| Compound | Space group | System | Functional | Remark | Result | experiment |
|---|---|---|---|---|---|---|
| hexagonal NaGaSn | P6₃/mmc | - | SevenNet-l3i5 (machine-learned potential) | doubtful: it relaxed to a cell whose proportions differ from the given one's by over 8% | bulk modulus 22 GPa | - |
| Sr2CaSe3 | P-3m1 | - | DFT (r2SCAN) | without LO-TO splitting | top optical phonon 232 cm-1 | - |
| monoclinic In₂B₅N₄As₃ | Cm | - | DFT (r2SCAN) | - | density of states within about 0.4 eV of the Fermi level 0.167 states/eV per atom | - |
| monoclinic GaAlSe₃ | Cc | at the lattice parameters of GaAlS₃ | DFT (r2SCAN) | - | highest zone-centre vibration of the computed cell 440.2 cm⁻¹ | - |
| tetragonal AgGa₂SbSe₂ | I-4m2 | - | HLE17 | - | density of states within about 0.2 eV of the Fermi level 0.041 states/eV per atom | - |
| rhombohedral Mg₇Se₂Te₅ | R3m | - | DFT (r2SCAN) | - | lowest optical phonon at the zone centre (negative if imaginary) 22.28 cm⁻¹ | - |
| orthorhombic In₂Ga₃P₂As₃ | Imm2 | - | hybrid DFT (HSE06) | - | longest distance from Ga to its first shell of neighbours 2.474 Å | - |
| orthorhombic YPt₂Zn₃ | Cmmm | - | MACE-MPA-0 (machine-learned potential) | - | highest zone-centre vibration of the computed cell 216.1 cm⁻¹ | - |
| monoclinic Au₂ZnSnSTe₃ | Cm | - | optB88-vdW | - | volume 30.6 Å³/atom | - |
| tetragonal lithium peroxide | P4₂/mnm | under biaxial strain of -1% in the (001) plane | hybrid DFT (HSE06) | - | volume 9.6 Å³/atom | unstrained LiO (P63/mmc): volume 8.47 Å³/atom (diffraction) |
| NiGaGe | P4/nmm | - | DFT (r2SCAN) | - | lattice constant a 3.994 Å; lattice constant c 5.436 Å; density 7.699 g/cm³; mean distance to the nearest neighbour 2.470 Å; mean distance from Ni to its 12 nearest neighbours 2.599 Å | - |
| tetragonal Fe₂Mn₅CoAl₄ | I4mm | - | DFT (PBEsol) | doubtful | volume 11.7 Å³/atom | - |
| tetragonal Ru₂Ni₄AlGe₅ | I4/mmm | - | SevenNet-0 (machine-learned potential) | - | volume 13.5 Å³/atom | - |
| CdSnSeO6 | P312 | - | hybrid DFT (HSE06) | - | calculated smallest direct gap 3.326 eV | - |
| orthorhombic Mn₂Fe₂HfZrSi₄ | C222 | [010]–[001] shear strain: +5.4% | AM05 | - | net moment 0.75 μB/atom | - |
| trigonal InYAl₄ | P-3m1 | - | PET-OMat-S (machine-learned potential) | - | bulk modulus 62 GPa | - |
| hexagonal KTaO₂ | P6₃/mmc | - | MACE-MPA-0 (machine-learned potential) | - | volume 12.9 Å³/atom | - |
| tetragonal ScTiPt₂ | P4/mmm | - | r²SCAN+rVV10 | - | density of states within about 0.2 eV of the Fermi level 0.838 states/eV per atom; mean Fermi velocity 4.036 10⁵ m/s | - |
| orthorhombic In₃AlP₂As₂ | Pmm2 | - | DFT (r2SCAN) | - | energy of formation -0.44 eV/atom | - |
| rhombohedral Ti₄NbMo₃C₄ | R3m | - | r²SCAN+SOC | - | volume 12.9 Å³/atom | - |
| tetragonal AuCu₂In | P4/mmm | - | hybrid DFT (HSE06) | - | density of states within about 0.2 eV of the Fermi level 0.221 states/eV per atom; mean Fermi velocity 13.98 10⁵ m/s | - |
| CrB-type niobium monoboride | - | +4.5% biaxial (010) strain at constant perpendicular cell length | r²SCAN+SOC | - | density of states within about 0.2 eV of the Fermi level 0.229 states/eV per atom; mean Fermi velocity 5.386 10⁵ m/s; energy relative to the unstrained cell 89.20 meV/atom; mean in-plane stress, positive in tension 25.11 GPa | - |
| Ga4NAs2Sb | I-42m | at 1 GPa | hybrid DFT (HSE06) | - | lattice constant a 5.506 Å; lattice constant c 10.67 Å; density 5.794 g/cm³; mean distance to the nearest neighbour 2.187 Å; shortest distance from As to its first shell of neighbours 2.448 Å; longest distance from As to its first shell of neighbours 2.448 Å | - |
| orthorhombic Mo₂CuRh | Pmm2 | - | vdW-DF2 | doubtful: it includes the strain energy of another functional's geometry | energy of formation 0.16 eV/atom | - |